First-principles data

GGA-PBEsol gives B2 TiRu (+2.25% shear strain between [110] and [001]) a N(E) within ~0.2 eV of E<sub>F</sub> of 0.253 states/eV per atom, an average Fermi velocity of 7.297 10⁵ m/s, a strain energy of 2.002 meV atom⁻¹ and a tangential stress of 2.067 GPa. r2SCAN-L predicts that tetragonal ordered TaW<sub>0.8</sub>Mo<sub>0.2</sub> in P4/mmm, #123 has a N(E) within ~0.2 eV of E<sub>F</sub> of 0.749 states/eV per atom. r²SCAN predicts that tetragonal Y<sub>2</sub>Pd<sub>3</sub>ZnSi<sub>4</sub> in P-4m2, #115 (-1% biaxial strain in the (001) plane) has a N(E) within ~0.2 eV of E<sub>F</sub> of 0.298 states/eV per atom and an average in-plane normal stress (+ tensile, − compressive) of -0.389 GPa. optB88-vdW gives hexagonal Nb<sub>4</sub>LiAlC<sub>2</sub> in P-6m2, #187 a N(E) within ~0.2 eV of E<sub>F</sub> of 0.574 states/eV per atom. AM05 gives UAsSe in P4/nmm a N(E) within ~0.2 eV of E<sub>F</sub> of 1.988 states/eV per atom, a spin polarization ratio near the Fermi energy of 81.32 % and a largest local magnetic moment (spin contribution) of 2.089 Bohr magnetons. Measurements on UAsSe (P4/nmm) find an ordered moment of 1.5 μB (ZrSiS type, for U). r²SCAN gives a freestanding sheet of GeSeTe (+0.5% biaxial strain in its plane) a N(E) within ~0.2 eV of E<sub>F</sub> of 0.442 states/eV per atom, a strain energy of 0.407 meV atom⁻¹ and an average in-plane stress (tensile positive) of 0.421 N/m. r²SCAN gives gamma′-trinickel aluminide in Pm-3m, #221 a N(E) within ~0.2 eV of E<sub>F</sub> of 0.582 states/eV per atom, an average Fermi velocity of 3.140 10⁵ m/s, a spin polarization ratio near the Fermi energy of -64.63 % and a largest local magnetic moment (spin contribution) of 0.326 Bohr magnetons. Measurements on Ni3Al (Pm-3m) find an ordered moment of 0.075 μB (cubic Cu3Au type (L1_2), for Ni, magnetisation). r²SCAN gives monoclinic Sr<sub>2</sub>RuCuZn<sub>6</sub> in C2/m, #12 a N(E) within ~0.2 eV of E<sub>F</sub> of 0.410 states/eV per atom. r²SCAN gives tetragonal FeNiLi<sub>2</sub> in P4mm, #99 a N(E) within ~0.2 eV of E<sub>F</sub> of 0.701 states/eV per atom, an average Fermi velocity of 3.783 10⁵ m/s, a spin polarization ratio near the Fermi energy of -58.40 % and a largest local magnetic moment (spin contribution) of 2.838 Bohr magnetons. r2SCAN+rVV10 gives Zr6FeSb2 in P-62m a N(E) within ~0.2 eV of E<sub>F</sub> of 0.957 states/eV per atom. HSE gives tetragonal Y<sub>2</sub>Pt<sub>2</sub>In in P4/mbm, #127 (remark: doubtful) a N(E) within ~0.2 eV of E<sub>F</sub> of 0.399 states/eV per atom. HSE predicts that tetragonal CoPtNi<sub>2</sub> in I-4m2, #119 (remark: doubtful: the run may have ended in a false, metastable or unconverged electronic or spin state) has a N(E) within ~0.2 eV of E<sub>F</sub> of 0.477 states/eV per atom and a spin polarization ratio near the Fermi energy of -60.55 %. rev-vdW-DF2 gives NbIrGa5 in P4/mmm a N(E) within ~0.2 eV of E<sub>F</sub> of 0.490 states/eV per atom. MS2 gives cubic Pd<sub>3</sub>In in Fm-3m, #225 (on the lattice of Pd3Al) a N(E) within ~0.2 eV of E<sub>F</sub> of 0.367 states/eV per atom and an average Fermi velocity of 7.295 10⁵ m/s. SCAN+rVV10 predicts that trigonal Co<sub>2</sub>Cu<sub>7</sub> in P-31m, #162 has a N(E) within ~0.2 eV of E<sub>F</sub> of 0.463 states/eV per atom, a spin polarization ratio near the Fermi energy of -37.75 % and a largest local magnetic moment (spin contribution) of 1.832 Bohr magnetons. HSE gives tetragonal niobium monosulfide in P4/nmm, #129 a N(E) within ~0.2 eV of E<sub>F</sub> of 0.431 states/eV per atom. GGA-PBEsol gives orthorhombic Ge<sub>2</sub>Si<sub>2</sub>C in Imm2, #44 a N(E) within ~0.2 eV of E<sub>F</sub> of 0.125 states/eV per atom. r2SCAN+rVV10 predicts that AgCu in R-3m (+1.5% uniaxial strain along [0001], other dimensions held) has a N(E) within ~0.2 eV of E<sub>F</sub> of 0.275 states/eV per atom and an average Fermi velocity of 12.80 10⁵ m/s. rev-vdW-DF2 gives orthorhombic Ta<sub>3</sub>Pd in Cmmm, #65 a N(E) within ~0.2 eV of E<sub>F</sub> of 0.970 states/eV per atom and an average Fermi velocity of 3.944 10⁵ m/s. HSE predicts that Hf2GaC in R3m (at 2 GPa) (remark: doubtful: the average over energy may be far from the value at the Fermi level itself, and can even change the other way) has a N(E) within ~0.2 eV of E<sub>F</sub> of 0.188 states/eV per atom. r²SCAN gives monoclinic Ag<sub>2</sub>NiPbO<sub>4</sub> in P2/m, #10 (remark: not the ground state) a N(E) within ~0.2 eV of E<sub>F</sub> of 0.079 states/eV per atom, a spin polarization ratio near the Fermi energy of 89.12 % and a largest local magnetic moment (spin contribution) of 1.654 Bohr magnetons. LDA gives orthorhombic V<sub>4</sub>Pd in Fmmm, #69 (at 12 GPa) a N(E) within ~0.2 eV of E<sub>F</sub> of 1.176 states/eV per atom. HSEsol gives hexagonal NbMoC<sub>2</sub> in P-6m2, #187 a N(E) within ~0.2 eV of E<sub>F</sub> of 0.375 states/eV per atom, an average Fermi velocity of 4.579 10⁵ m/s, a VRH shear modulus G of 185.4 GPa, a polycrystalline Young's modulus (Hill) of 473.1 GPa, an elastic stiffness c11 of 572.1 GPa and an elastic stiffness c12 of 258.5 GPa. GGA-PBEsol gives tetragonal LuRu<sub>2</sub>GeSi in I4mm, #107 (on the lattice of LaRu2GeSi) a N(E) within ~0.2 eV of E<sub>F</sub> of 0.558 states/eV per atom.